Simulation summary

SrMg2N2 [#164], [1-100] axis strained uniaxially by +0.75%
functional: PBEsol
E_strain: 0.357 meV per atom
applied uniaxial stress (σ > 0 for tension): 1.246 GPa

Rb2Li2MgZnSe4 [C222]
functional: r²SCAN+D3(BJ)-ATM
static dielectric constant κ: 8.5

NbAu4 [#87], uniaxial ε_[001] = -2.4%, ε⊥ = 0
functional: HSE06
density of states N(E) averaged over approximately EF ± 0.2 eV: 0.635 states/eV per atom
E_strain: 7.371 meV per atom
applied uniaxial stress (σ > 0 for tension): -5.753 GPa

AlB2-type zirconium diboride [#191]
functional: PBEsol
density of states N(E) averaged over approximately EF ± 0.4 eV: 0.103 states/eV per atom
direction-averaged Drude plasma frequency: 4.424 eV
in-plane Drude plasma frequency: 4.496 eV
ħω_p,c: 4.276 eV
ρ × λ (directional average): 23.05 10⁻¹⁶ Ω m²
ab-plane ρ × λ: 22.24 10⁻¹⁶ Ω m²

Hf7ZrAl4 [Cm]
functional: PBEsol
E_form: -0.21 eV/atom

zinc-blende SiGe [F-43m], +2.25% uniaxial strain along [110]
functional: Tersoff (force field)
remark: without LO-TO splitting
highest-frequency Γ mode without LO–TO splitting: 444 cm⁻¹
observed: Si0.5Ge0.5 (diamond-type random alloy, Fd-3m): highest zone-centre phonon = 490 cm⁻¹ (film, 300 K, Raman scattering)

Ca2SnGeSe4 [#10], -0.75% (001) biaxial strain
functional: r2SCAN
length of lattice vector a: 7.183 angstrom
unit-cell edge length b: 4.143 angstrom
unit-cell parameter c: 7.314 angstrom
density: 4.742 g/cm3
avg. NN distance rNN: 2.932 angstrom
minimum first-shell coordination distance d_min of Ca: 2.921 angstrom

TaSn3S4Se4 [#156]
functional: r²SCAN+D3(BJ)
remark: without LO-TO splitting
highest-frequency Γ mode without LO–TO splitting: 368 cm⁻¹